{"formula": "La3YBiSb3", "sg": "#38", "xc": "PBEsol", "atomic volume [A^3/atom]": 32.7}
{"formula": "guanajuatite (bismuth(III) selenide)", "case": "-0.75% uniaxial strain along [010]", "xc": "PET-OMat-S (machine-learned potential)", "atomic volume [A^3/atom]": 30.3, "measured": "unstrained Bi2Se3 (Pnma): volume 28.11 Å³/atom (diffraction)"}
{"formula": "CsCl-type CoSi", "sg": "Pm-3m", "case": "-3% biaxial strain in the (001) plane", "xc": "MACE-MPA-0 (machine-learned potential)", "atomic volume [A^3/atom]": 10.4}
{"formula": "CaLa2O4", "sg": "#227", "xc": "SCAN", "atomic volume [A^3/atom]": 18.5}
{"formula": "Ga8Si3GeO4", "sg": "#5", "case": "+1.5% biaxial strain in the (100) plane", "xc": "PET-MAD-S 1.6 (machine-learned potential)", "atomic volume [A^3/atom]": 16.9}
{"formula": "C6H8Cl2N2Ni", "sg": "#13", "case": "at 4.5 GPa", "xc": "rVV10", "atomic volume [A^3/atom]": 9.3}
{"formula": "VRu2TiN4", "sg": "#156", "xc": "PBEsol", "atomic volume [A^3/atom]": 9.4}
{"formula": "CdSnSi2O7", "sg": "#5", "xc": "r2SCAN", "atomic volume [A^3/atom]": 12.0}
{"formula": "CoNi12Ga3", "sg": "#123", "xc": "PBEsol", "atomic volume [A^3/atom]": 10.8}
{"formula": "Al4As3Sb", "sg": "#160", "case": "+1% uniaxial strain along [0001]", "xc": "PBEsol", "atomic volume [A^3/atom]": 24.6}
{"formula": "Nb2V3Fe", "sg": "#166", "case": "-1.6% biaxial strain in the (0001) plane", "xc": "PBEsol", "atomic volume [A^3/atom]": 14.0}
{"formula": "HfTaGe", "sg": "I4/mmm", "xc": "PBEsol", "atomic volume [A^3/atom]": 17.9}
{"formula": "ZnPtF6", "sg": "#148", "xc": "SevenNet-0 (machine-learned potential)", "atomic volume [A^3/atom]": 13.3, "measured": "volume 12.37 Å³/atom (diffraction)"}
{"formula": "SrAuIn", "sg": "#62", "case": "+1.5% biaxial strain in the (001) plane", "xc": "PET-OMat-S (machine-learned potential)", "atomic volume [A^3/atom]": 27.3}
{"formula": "chlorine", "sg": "#139", "xc": "optB88-vdW", "atomic volume [A^3/atom]": 22.8, "measured": "Cl (Cmce): volume 29.05 Å³/atom (diffraction)"}
{"formula": "Mo2Co5Rh", "sg": "#38", "xc": "PBEsol", "atomic volume [A^3/atom]": 11.6}
{"formula": "Pt5CuAl4", "sg": "#123", "xc": "BEEF-vdW", "atomic volume [A^3/atom]": 14.7}
{"formula": "CuBr2", "sg": "C2/m", "xc": "LDA", "atomic volume [A^3/atom]": 22.9, "measured": "volume 25.58 Å³/atom (293 K, diffraction)"}
{"formula": "L10 PtFe", "xc": "AM05", "remark": "not the ground state", "atomic volume [A^3/atom]": 13.2, "measured": "volume 13.80 Å³/atom (diffraction)"}
{"formula": "Ga2Al5As4Bi3", "sg": "#160", "xc": "PBEsol", "atomic volume [A^3/atom]": 26.5}
{"formula": "β-magnesium molybdate", "xc": "SevenNet-l3i5 (machine-learned potential)", "atomic volume [A^3/atom]": 14.0, "measured": "volume 13.23 Å³/atom (293 K, diffraction)"}
{"formula": "C4H5N3O2", "sg": "#1", "case": "at 6 GPa", "xc": "r2SCAN+D3(BJ)", "atomic volume [A^3/atom]": 7.6, "measured": "C4H5N3O2 (P1) at ambient pressure: volume 9.69 Å³/atom (105 K, diffraction)"}
{"formula": "NaMg2AlSeS3", "sg": "Cm", "case": "+2% biaxial strain in the (010) plane", "xc": "r2SCAN", "atomic volume [A^3/atom]": 23.9}
{"formula": "NpTe", "sg": "Pm-3m", "xc": "MS1", "atomic volume [A^3/atom]": 25.4}